First-principles data

- hexagonal TmMg₃Au₂ (#189): DFT-r2SCAN bandwidth of hyperbolic dispersion 0.00 eV, C*ab 2.7, CIELAB lightness 86, color coordinate a* -1, b* value 3, minimum plasma frequency over polarization directions 3.15 eV
- monoclinic Ba₂ZnSi₂O₇ (#15): perturbation theory (r2SCAN) optical dielectric constant (AMSET input) 3.0
- orthorhombic BaV₂O₆ (#60): DFT-r2SCAN formation energy from the elements -2.79 eV atom⁻¹ [measured: BaV2O6 (C222): formation enthalpy = -2282 kJ/mol (298 K)]
- trigonal Pr₄Ge₂I₃ (#164): rev-vdW-DF2 density ρ 5.98 g/cm³, energy above the convex hull of competing phases 10 meV per atom, density of states at the Fermi energy 0.31 per eV per atom
- hexagonal Ti₂GeN (#194): linear response in r2SCAN EPC constant λ 0.46
- tetragonal ZnGa₂GeN₄ (#121): DD-r2SCANH with spin-orbit coupling calculated band-gap energy 3.43 eV [measured: ZnGa2GeN4 (alloy, P63mc): band gap = 3.02 eV]
- orthorhombic Tc₂Co (#63): DFT-r2SCAN formation energy from the elements 0.12 eV atom⁻¹
- monoclinic Sc₃Se₂S₂ (#12): isotropic Eliashberg theory in PBEsol superconducting transition temperature from isotropic Eliashberg theory 0.0 K